Simulation summary

Crystal & Space group & Theory & Remark & Result & expt. \\
\hline
monoclinic Y6SnSe5 & C2/m & r²SCAN+rVV10 & - & closest Y–Se contact distance 2.88 angstrom; closest Y–Sn contact distance 2.95 angstrom & - \\
tetragonal BaAg6Se4 & I4/mmm & r2SCAN meta-GGA & - & closest Ag–Se contact distance 2.77 angstrom; closest Ba–Se contact distance 3.47 angstrom & - \\
orthorhombic Y7Pt2Se2 & Imm2 & r2SCAN meta-GGA & - & product of resistivity and electron mean free path along the least favourable axis 158 ×10⁻¹⁶ Ω m² & - \\
triclinic MnPS4 & P-1 & r²SCAN+rVV10 & - & mh* (DOS) 3.9 m_e; Nv at 300 K 1.9e+20 per cm³; energy offset ΔE to the next same-spin valence band 0.01 eV & - \\
tetragonal BaNiRhSb2 & I-4m2 & r2SCAN meta-GGA & - & electronic density of states at the Fermi level N(EF) 0.75 per eV per atom & - \\
hexagonal TiFeAs & P-62m & r2SCAN meta-GGA & metallic, and in good metals electrons carry most of the heat & ratio of bulk modulus to shear modulus 1.77; vl 6.16 km s⁻¹; shear-wave speed cs 3.50 km s⁻¹; average sound velocity 3.89 km s⁻¹; Debye temperature 481 K; κL,min 1.3 W/(m K) & - \\
K2NiO2 & I4/mmm & r²SCAN+U & - & atomic volume 19.7 Å³ per atom & volume 20.06 Å³/atom (diffraction) \\
orthorhombic ScPdB4 & Pbam & r2SCAN meta-GGA & - & average Bader volume per Sc atom 9.8 Å^3; average Bader volume per Pd atom 14.0 Å^3; average Bader volume per B atom 8.7 Å^3 & - \\
La2Ni4Al5 & Fmmm & r2SCAN meta-GGA & - & La-5d N(EF) per eV per La atom 0.54; La-4f N(EF) per eV per La atom 0.067; Ni-3d N(EF) per eV per Ni atom 0.42; Al-3p N(EF) per eV per Al atom 0.35 & - \\
monoclinic CuBrCl & Cm & HSE06 hybrid DFT & - & calculated band gap 2.38 eV & - \\
triclinic BaSn2VCl8 & P-1 & r²SCAN+U+rVV10 & - & magnitude of the spin contribution to the vanadium magnetic moment in the presence of SOC 2.47 μB & - \\
monoclinic Sc6SiTe3Se2 & C2/m & r2SCAN meta-GGA & - & average Bader volume per Sc atom 12.0 Å^3; average Bader volume per Si atom 31.3 Å^3; average Bader volume per Te atom 37.1 Å^3; average Bader volume per Se atom 30.3 Å^3 & - \\
monoclinic Cu3Cr(PO4)4 & Pm & r2SCAN meta-GGA & - & E_f -1.77 eV per atom & - \\
t-AlF3 & - & r2SCAN meta-GGA & - & Bader partial charge averaged over Al sites 2.66 e; Bader partial charge averaged over F sites -0.89 e & - \\
tetragonal Sr2Pd3AuSn4 & P-4m2 & r2SCAN meta-GGA & - & electronic density of states at the Fermi level N(EF) 0.43 per eV per atom & - \\
rhombohedral Ca2Mg3Rh & R-3m & r2SCAN meta-GGA & - & real part of the dielectric constant at a wavelength of 633 nm -5.4; ε″(633 nm) 15 & - \\
orthorhombic NbVMo14 & Cmmm & r2SCAN meta-GGA & - & average Bader volume per Nb atom 14.1 Å^3; average Bader volume per V atom 11.1 Å^3; average Bader volume per Mo atom 16.0 Å^3 & - \\
hexagonal Ag5Co3F12 & P-62m & HSE06 hybrid DFT & - & calculated band gap 0.00 eV & - \\
FrMnF3 & Pm-3m & HSE06 hybrid DFT & - & largest magnitude of the magnetisation integrated over one Mn-centred atomic sphere 4.34 μB & - \\
MgSi & P21/m & r2SCAN meta-GGA & - & shortest Si–Si distance 2.38 angstrom; closest Mg–Si contact distance 2.69 angstrom & - \\
orthorhombic YTi2 & Cmcm & r2SCAN meta-GGA & - & intraband plasma frequency 2.18 eV; √⟨v_F²⟩ 2.39 ×10⁵ m/s; ρλ 26.6 ×10⁻¹⁶ Ω m²; smallest principal plasma frequency 1.60 eV; Drude plasma energy (maximum over directions) 2.74 eV; resistivity–mean free path product along the best axis 17.6 ×10⁻¹⁶ Ω m² & - \\
monoclinic Tl3CeF7 & Cm & r²SCAN shifted to the HSE06 gap & - & n (λ = 589 nm, E at 17° to a) 1.86; nb(589 nm) 1.89; principal refractive index at 589 nm (axis inclined 11° to c) 1.92 & - \\
monoclinic CrPSe2S2 & C2/m & r²SCAN+rVV10 & - & electric field gradient (EFG) Vzz at chromium nuclei -2.76 ×10²¹ V/m²; Cr-site field-gradient asymmetry parameter 0.22; magnitude of the Cr quadrupole coupling constant 10.0 MHz; highest-frequency Cr NQR line 5.04 MHz; electric field gradient (EFG) Vzz at phosphorus nuclei 2.47 ×10²¹ V/m²; P-site field-gradient asymmetry parameter 0.85 & - \\
tetragonal Ti4WIr3 & I4/mmm & r2SCAN meta-GGA & metallic, and in good metals electrons carry most of the heat & electronic part of the thermal conductivity at 300 K derived from the electrical resistivity via the W–F law 22 W/(m K); ratio of bulk modulus to shear modulus 2.79; vl 5.13 km s⁻¹; shear-wave speed cs 2.53 km s⁻¹; average sound velocity 2.84 km s⁻¹; Debye temperature 342 K; κL,min 0.93 W/(m K) & - \\